Simulation summary

Task: estimate the r²SCAN result for substitutional Cu on the Ni site (Cu_Ni) in ZrNiBi (F-43m) (site fraction 1/8) (remark: doubtful: the cell may not be fully relaxed).
Answer: density of states within about 0.4 eV of the Fermi level 0.668 states/eV per atom

Q: What does HSE06 give for the (10-10) surface of SrNi2Ge (R-3m) (film 9.4 angstroms in thickness) (remark: doubtful)?
A: The density of states within about 0.2 eV of the Fermi level is 0.328 states/eV per atom.

In experiments on undoped LaGaO3 (orthorhombic perovskite, Pnma), the band gap is 4.4 eV.
Task: estimate the PBEsol result for substitutional Nd on the La site (Nd_La) in rhombohedral lanthanum gallate (12.5% Nd substitution).
Answer: computed widest gap near the Fermi level 1.328 eV and computed gap between filled and empty levels 0.550 eV

Task: estimate the MS0 result for Ru substituting for Ir in NaBaIrH6 (F-43m) (1 in 4) (remark: doubtful: it includes the strain energy of another functional's geometry).
Answer: substitution energy 2.45 eV

Task: estimate the PBEsol+DMFT result for substitutional Sc on the Hf site (Sc_Hf) in HfCrAl4 (Pmma) (12.5% Sc substitution).
Answer: largest lasting moment of a d shell in the paramagnet 1.386 μB and largest instantaneous moment of a d shell 2.338 μB

Q: What does BLYP give for Pb substituting for Mg in MgSc4Ag2Zn (R-3m) (1 in 4) (remark: doubtful: it includes the strain energy of another functional's geometry)?
A: The substitution energy is -0.62 eV.

Task: estimate the PET-OMat-S (machine-learned potential) result for the (110) surface of Mo4BSi (P4/mcc) (film 8.1 angstroms in thickness).
Answer: surface energy 2.69 J/m²

Q: What does HSE06 give for ordered TaW0.75Mo0.25 (Pmmm)?
A: The density of states within about 0.4 eV of the Fermi level is 0.654 states/eV per atom.

Task: estimate the HSEsol+SOC result for BaSrRhGe (R3m) (remark: doubtful).
Answer: mean Fermi velocity 2.919 10⁵ m/s

Task: estimate the TM result for the (100) surface of Hf2Au3 (P4/nmm) (film 3.5 angstroms in thickness) (remark: doubtful: it includes the strain energy of another functional's geometry).
Answer: surface energy 2.07 J/m²

Q: What does HSE06 give for the (100) surface of UIr2Si2 (P4/nmm) (film 6.1 angstroms in thickness) (remark: not the ground state; doubtful: it includes the strain energy of another functional's geometry)?
A: The surface energy is 2.08 J/m².

Q: What does PBEsol+DMFT give for Heusler Co2MnGa?
A: The largest lasting moment of a d shell in the paramagnet is 3.294 μB and the largest instantaneous moment of a d shell is 3.505 μB.

Task: estimate the PBEsol result for the (11-20) surface of LaIrNi2 (R3m) (4.2 Å film).
Answer: density of states within about 0.2 eV of the Fermi level 1.467 states/eV per atom

Q: What does r²SCAN give for BaScSi (P4/nmm)?
A: The volume is 29.2 Å³ per atom.

Q: What does rev-vdW-DF2 give for a neutral W antisite on the vanadium site (W_V) in V2WSi6 (C222) (supercell size: 36 atoms, reference: pure elements) (remark: doubtful: it includes the strain energy of another functional's geometry)?
A: The formation energy is 0.72 eV.

Task: estimate the r2SCANh result for Cu3AgNb4O12 (P1) (remark: doubtful: it includes the strain energy of another functional's geometry).
Answer: energy of mixing from CuNbO3 and AgNbO3 in the P21/c structure 18.03 meV/atom

Task: estimate the r²SCAN result for substitutional Bi on the As site (Bi_As) in ordered RhNiAs0.5P0.5 (P4mm) (site fraction 1/4).
Answer: lattice constant a 3.568 Å, lattice constant c 6.094 Å, mean distance from the doped site to its 9 nearest neighbours 2.627 Å and change in volume per atom 3.651 %

Q: What does HSE06 give for the (010) surface of Sr2ZnAl3 (Cm) (11.7 Å film)?
A: The work function is 3.30 eV.

Q: What does r²SCAN give for Si27PC4 (P1) (far pair) (remark: doubtful: the cells may differ in a second way, such as a distortion that only some of them made, so their differences needn't come from the stated change)?
A: The shortest distance between the two P atoms is 4.363 Å.

Task: estimate the MACE-MPA-0 (machine-learned potential) result for a neutral O vacancy (V_O) (site 2 of 6) in ordered InGa0.5Al0.5O3 (P1) (supercell size: 30 atoms, reference: pure elements).
Answer: formation energy 4.40 eV

Q: What does r²SCAN give for a neutral Te vacancy (next to 2 Ni) in NiSnTe4 (P2/m) (24-atom cell, from the pure elements) (remark: doubtful: it includes the strain energy of another functional's geometry)?
A: The formation energy is 0.41 eV.

When Bi2Se2Te (alloy, R-3m) is measured, the band gap is 0.25 eV (ARPES at 10-80 K).
Task: estimate the LDA result for Bi2Se2Te (R3m).
Answer: computed band gap 0.39 eV

Q: What does SevenNet-0 (machine-learned potential) give for Y6NiPt3Ag6 (P-6)?
A: The formation energy is -0.68 eV per atom.

Task: estimate the HSE06 result for substitutional B on the C site (B_C) in HgCoC4N4Se4 (I-4) (12.5% B substitution) (remark: doubtful: it relaxed to a cell whose proportions differ from the given one's by over 8%).
Answer: computed widest gap near the Fermi level 1.917 eV, computed gap between filled and empty levels 1.203 eV, net spin moment of the cell 7 μB and largest spin moment on one atom 2.670 μB